Calculated properties

crystal & space group & case & functional & result & experimental value \\
\hline
RuCo₂NiSi₈ & Cmmm, #65 & under biaxial strain of -1% in the (001) plane & DFT-PBEsol & a-axis lattice constant 7.536 Å; unit-cell edge length b 10.89 Å; c lattice constant 3.833 Å; crystal density 5.303 g/cm³; average nearest-neighbour interatomic distance 2.309 Å; min. Co–1NN distance 2.276 Å & - \\
Ba₃Cr₂SnO₉ & P6₃mc, #186 & - & PBE+U & a-axis lattice constant 5.803 Å; c lattice constant 14.21 Å & - \\
Ti₂Ni₂GeSi & P2₁/m, #11 & - & DFT-r2SCAN & a-axis lattice constant 6.184 Å; unit-cell edge length b 3.679 Å; c lattice constant 7.043 Å; crystal density 6.504 g/cm³; average nearest-neighbour interatomic distance 2.407 Å; angle β between the conventional lattice vectors a and c 90.52 ° & - \\
InCuS & Cmme, #67 & - & DFT (LDA) & a-axis lattice constant 5.653 Å; unit-cell edge length b 10.02 Å; c lattice constant 5.259 Å; crystal density 4.694 g/cm³; average nearest-neighbour interatomic distance 2.305 Å & - \\
Co₂InGaO₅ & P6₃/mmc, #194 & - & PBE+U & a-axis lattice constant 3.373 Å; c lattice constant 22.31 Å & - \\
PtNi3Si4 & Amm2 & - & DFT-PBEsol & a-axis lattice constant 3.342 Å; unit-cell edge length b 6.079 Å; c lattice constant 9.523 Å; crystal density 8.302 g/cm³; average nearest-neighbour interatomic distance 2.341 Å & - \\
Bi₂CoNiO₆ & P4mm, #99 & ε_[001] = -2%, uniaxial & rev-vdW-DF2 & a-axis lattice constant 3.728 Å; c lattice constant 8.258 Å; crystal density 9.140 g/cm³; average nearest-neighbour interatomic distance 1.983 Å; min. Co–1NN distance 1.832 Å; longest Co–neighbour distance in the first coordination sphere 1.886 Å & - \\
MnFe₂ & P3̄m1, #164 & - & DFT (LDA) & a-axis lattice constant 2.401 Å; c lattice constant 5.877 Å; crystal density 9.432 g/cm³; average nearest-neighbour interatomic distance 2.396 Å; min. Mn–1NN distance 2.396 Å; longest Mn–neighbour distance in the first coordination sphere 2.401 Å & - \\
CrPdOSe & Pm, #6 & ε_[100] = -1.5%, uniaxial & DFT (LDA) & a-axis lattice constant 5.048 Å; unit-cell edge length b 3.045 Å; c lattice constant 7.149 Å; crystal density 7.865 g/cm³; average nearest-neighbour interatomic distance 2.060 Å; min. O–1NN distance 1.936 Å & - \\
CuH₂AsO₄ & Pna2₁, #33 & ε_[010] = -1.5%, uniaxial & DFT-PBE & a-axis lattice constant 7.185 Å; c lattice constant 7.121 Å; crystal density 3.291 g/cm³; average nearest-neighbour interatomic distance 1.377 Å; min. O–1NN distance 1.004 Å; longest O–neighbour distance in the first coordination sphere 1.714 Å & - \\
ZnCd₃O₄ & P4̄3m, #215 & - & DFT-r2SCAN & a-axis lattice constant 4.954 Å; crystal density 6.372 g/cm³; average nearest-neighbour interatomic distance 2.067 Å; min. Cd–1NN distance 2.204 Å; longest Cd–neighbour distance in the first coordination sphere 2.204 Å & - \\
dolomite-type SrB₂SnO₆ & - & under biaxial strain of +1% in the (0001) plane & DFT-PBE & a-axis lattice constant 5.050 Å; c lattice constant 16.91 Å; crystal density 4.322 g/cm³; average nearest-neighbour interatomic distance 1.579 Å; min. O–1NN distance 1.390 Å; longest O–neighbour distance in the first coordination sphere 1.390 Å & unstrained SrB2SnO6 (R-3): a = 4.941, c = 16.768 Å (diffraction) \\
Al3As2Sb & Imm2 & +2.4% uniaxial strain along [100] & DFT-PBEsol & a-axis lattice constant 4.233 Å; unit-cell edge length b 12.39 Å; c lattice constant 5.763 Å; crystal density 3.875 g/cm³; average nearest-neighbour interatomic distance 2.495 Å; min. Sb–1NN distance 2.642 Å & - \\
HfTiO4 & P21 & +1% uniaxial strain along [001] & DFT-r2SCAN & a-axis lattice constant 4.957 Å; unit-cell edge length b 5.013 Å; c lattice constant 5.185 Å; crystal density 7.589 g/cm³; average nearest-neighbour interatomic distance 1.985 Å; min. O–1NN distance 1.875 Å & unstrained HfTiO4 (Pbcn): density = 7.21 g/cm³ \\
Cs₂LiInCl₆ & P4/mmm, #123 & under biaxial strain of -1.6% in the (001) plane & DFT-PBEsol & a-axis lattice constant 5.058 Å; c lattice constant 10.72 Å; crystal density 3.635 g/cm³; average nearest-neighbour interatomic distance 2.671 Å; min. In–1NN distance 2.420 Å; longest In–neighbour distance in the first coordination sphere 2.529 Å & - \\
Ir2Pd & I4/mmm & -1.6% biaxial strain in the (001) plane & DFT-PBEsol & a-axis lattice constant 2.677 Å; c lattice constant 11.75 Å; crystal density 19.36 g/cm³; average nearest-neighbour interatomic distance 2.651 Å; min. Pd–1NN distance 2.677 Å; longest Pd–neighbour distance in the first coordination sphere 2.767 Å & - \\